Compound & Symmetry & Theory & Result & expt. \\
\hline
hexagonal LaZn$_{3}$P$_{3}$ & P6$_{3}$/mmc, No. 194 & DFT-HSE06 & calculated bandgap energy 0.6 eV & band gap = 0.4 eV (hexagonal ScAl3C3-type, powder, UV-Vis diffuse reflectance) \\
triclinic NaTe$_{2}$O$_{6}$ & P1, No. 1 & DFT-r2SCAN & crystallographic density D$_{x}$ 4.88 g/cm³; energy above the convex hull of competing phases 39 meV per atom; cohesive energy 3.71 eV/atom & - \\